{"formula": "FeBe4Al intermetallic", "sg": "#216", "xc": "PBEsol", "bulk elastic modulus [GPa]": 157}
{"formula": "silver arsenide (AgAs6)", "sg": "#148", "xc": "r2SCAN", "bulk elastic modulus [GPa]": 29}
{"formula": "Sc3ZrC3O", "sg": "#47", "xc": "r2SCAN", "bulk elastic modulus [GPa]": 185}
{"formula": "NaCaTi2W2FeCo3As6", "sg": "Pm", "xc": "r2SCAN", "bulk elastic modulus [GPa]": 109}
{"formula": "Mg5SiAs2", "sg": "#166", "xc": "r2SCAN", "bulk elastic modulus [GPa]": 58}
{"formula": "cesium hexafluorotantalate (CsTaF6)", "sg": "#148", "xc": "r2SCAN", "bulk elastic modulus [GPa]": 14}
{"formula": "Cd2Te3O8", "sg": "#1", "xc": "r2SCAN", "bulk elastic modulus [GPa]": 29}
{"formula": "Zr5Ga3 intermetallic", "sg": "#193", "xc": "r2SCAN", "bulk elastic modulus [GPa]": 113}
{"formula": "rubidium indium telluride (RbInTe2)", "sg": "#140", "xc": "r²SCAN+rVV10", "bulk elastic modulus [GPa]": 21}
{"formula": "Bi2HfO4Se", "sg": "#14", "xc": "r²SCAN+rVV10", "bulk elastic modulus [GPa]": 118}
{"formula": "CdSiSb2", "sg": "#122", "xc": "r²SCAN+rVV10", "bulk elastic modulus [GPa]": 54}
{"formula": "NbGa2Al intermetallic", "sg": "#139", "xc": "r2SCAN", "bulk elastic modulus [GPa]": 136}
{"formula": "potassium cuprate(III) (KCuO2)", "sg": "#47", "xc": "r2SCAN", "bulk elastic modulus [GPa]": 64}
{"formula": "ZrSnSi2Se6", "sg": "#163", "xc": "r²SCAN+rVV10", "bulk elastic modulus [GPa]": 29}
{"formula": "magnesium zinc beryllium sulfide (MgZn2BeS4)", "sg": "#121", "xc": "r²SCAN+rVV10", "bulk elastic modulus [GPa]": 79}
{"formula": "AcBi2", "sg": "Cmce", "xc": "r²SCAN+rVV10", "bulk elastic modulus [GPa]": 50}
{"formula": "MnSiP5", "sg": "C2/m", "xc": "r2SCAN", "bulk elastic modulus [GPa]": 134}
{"formula": "zirconium indium boride (Zr5In3B)", "sg": "#193", "xc": "PBEsol", "bulk elastic modulus [GPa]": 107}
{"formula": "ordered Sc1.5Al0.5N", "sg": "#194", "xc": "r2SCAN", "bulk elastic modulus [GPa]": 134}
{"formula": "lead indium sulfide (Pb3In2S6)", "sg": "#12", "xc": "r2SCAN", "bulk elastic modulus [GPa]": 51}
{"formula": "ordered Ba0.5Sr0.5ZnO2", "sg": "#38", "xc": "r2SCAN", "bulk elastic modulus [GPa]": 105}
{"formula": "V2WC3", "sg": "P63/mmc", "xc": "PBEsol", "bulk elastic modulus [GPa]": 349}
{"formula": "lithium uranium nitride (LiUN2)", "sg": "#141", "xc": "r2SCAN", "bulk elastic modulus [GPa]": 162}
{"formula": "Gd2Ti2O7", "sg": "Fd-3m", "xc": "r2SCAN", "bulk elastic modulus [GPa]": 202, "expt.": "bulk modulus 176 GPa (high-pressure X-ray diffraction)"}